DFT results

compound  symmetry  system  measured  method  remark  result
PdPtNi2Si4  P1  ordered, space group P1, 67% unlike pairs  -  LAK  doubtful: it includes the strain energy of another functional's geometry  energy relative to the Pm order -2.366 meV/atom
Re3VS4Te4  R3m  fixed Re3SnS4Te4 cell  -  HSE  -  calculated band gap 0.00 eV
RbLiSnF6  P312  -  -  HSE  -  calculated smallest direct gap 7.975 eV
Cu2ZnGeS2Te2  C2  +2.4% isotropic strain within the (001) plane  -  GGA-PBEsol  -  energy relative to the unstrained cell 8.027 meV/atom; mean in-plane stress, positive in tension 2.358 GPa
KRuO3  R-3  +4.5% isotropic strain within the (0001) plane  -  r²SCAN+rVV10  -  calculated band gap 0.00 eV
Be5STe4  Imm2  -  -  PET-OMat-S+D3(BJ) (machine-learned potential)  -  shear modulus (Hill average) 44.57 GPa; Young's modulus (Hill average) 109.2 GPa; Poisson's ratio (Hill average) 0.225; longitudinal speed of sound in a polycrystal 5.072 km/s; transverse speed of sound in a polycrystal 3.022 km/s; elastic Debye temperature 367.0 K
Au3Ag7  C2/m  -  -  r²SCAN  -  bulk modulus 117 GPa
AgZnIn2  R-3m  +2.4% isotropic strain within the (0001) plane  -  TM  -  density of states within about 0.2 eV of the Fermi level 0.345 states/eV per atom
SrAu5  P6/mmm  -  -  SCAN+rVV10  doubtful  density of states within about 0.2 eV of the Fermi level 0.403 states/eV per atom
WMoS3Se  -  sheet, -2% uniaxial strain in its plane, at right angles to a shortest lattice vector  -  GFN1-xTB (tight binding)  without LO-TO splitting  top optical phonon 423 cm⁻¹
Rb2CdPbTe4  I-42m  fixed Rb2CdGeTe4 cell  -  GGA-PBEsol  -  calculated band gap 0.00 eV
ZrTe2  R-3m  -  -  HSE06+D3(BJ)  -  calculated band gap 0.00 eV
Ti3P  I-4  -  -  HSE  doubtful: it includes the strain energy of another functional's geometry  energy of formation -0.94 eV per atom
GeSiO4  Cm  ordered, space group Cm, 50% unlike pairs  -  GGA-PBEsol  -  energy relative to the Cm order with 75% unlike pairs -0.808 meV/atom
CsAlTe2  C2/c  -  -  r²SCAN  -  hole mass (harmonic mean over directions) 0.976 m_e; shear modulus (Hill average) 5.76 GPa; Young's modulus (Hill average) 14.80 GPa; Poisson's ratio (Hill average) 0.285; longitudinal speed of sound in a polycrystal 2.164 km/s
Ba2Zn7Cd  P-4m2  -2% axial strain in the [110] direction  -  r²SCAN  -  density of states within about 0.2 eV of the Fermi level 0.646 states/eV per atom; energy relative to the unstrained cell 0.029 meV/atom; uniaxial stress, positive in tension -0.163 GPa
Mn3Fe2Co2  R3m  +1% biaxial strain in the (0001) plane  -  MEAM (force field)  -  volume 11.9 Å³ per atom
SiClF3  Cmc21  pressure: 4 GPa  -  PBE0  -  calculated smallest direct gap 8.956 eV
BaAg2SiS3Se  P21  -  -  vdW-DF-C09  -  mean electron mass 0.20 electron masses
InGa3Al3As7  R3m  -2.25% equibiaxial strain in (0001), other strain components zero  -  GGA-PBEsol  -  mean electron mass 0.06 electron masses
GaAlBi2  P63mc  -  -  DFT-LDA  -  calculated band gap 0.00 eV
Hf5WZn2  I4/mmm  -  -  GGA-PBEsol  doubtful: it relaxed to a cell whose proportions differ from the given one's by over 8%  lowest optical phonon at the zone centre (negative if imaginary) 60.05 cm⁻¹
RbK4CuAs2  R-3m  -  -  r²SCAN  -  calculated smallest direct gap 1.359 eV
W4Se6TeS  P1  -  -  mBEEF  -  density of states within about 0.4 eV of the Fermi level 0.213 states/eV per atom
C6H4Br2O2Se  Pc  pressure: 1 GPa  -  rVV10  without LO-TO splitting  top optical phonon 3066 cm⁻¹
Al3N2As  Cmc21  +1.5% biaxial strain in the (001) plane  -  HSE  -  calculated band gap 2.56 eV
AgCdAlTe3  Cm  +1.6% equibiaxial strain in (001), other strain components zero  -  DFT-LDA  doubtful: the gap is so narrow that the bands may be inverted  hole mass (harmonic mean over directions) 0.666 m_e
TaWCo6  Pmm2  +1% isotropic strain within the (001) plane  -  r²SCAN  -  density of states within about 0.2 eV of the Fermi level 0.775 states/eV per atom; spin polarisation near the Fermi level -31.16 %; largest spin moment on one atom 1.164 μB
Ba2GaAgO4  P4/mmm  -  -  GGA-PBEsol  -  mean electron mass 0.24 electron masses
Li2ZnGeS4  I-42m  -  Li2ZnGeS4 (Pc): volume = 19.84 Å³/atom (296 K, diffraction)  GGA-PBEsol  -  volume 19.4 Å³ per atom
Li6PO5I  F-43m  -  -  r²SCAN0  -  onset of strong absorption (10 per μm) 8.704 eV; reflectance at 589 nm 6.230 %; refractive index at 589 nm 1.665; extinction coefficient at 589 nm 0.000; refractive index at 193 nm 1.864; extinction coefficient at 193 nm 0.000
Hf4Ru5Zn  P4/mmm  -  -  PET-MAD-S 1.6 (machine-learned potential)  -  lowest optical phonon at the zone centre (negative if imaginary) 47.76 cm⁻¹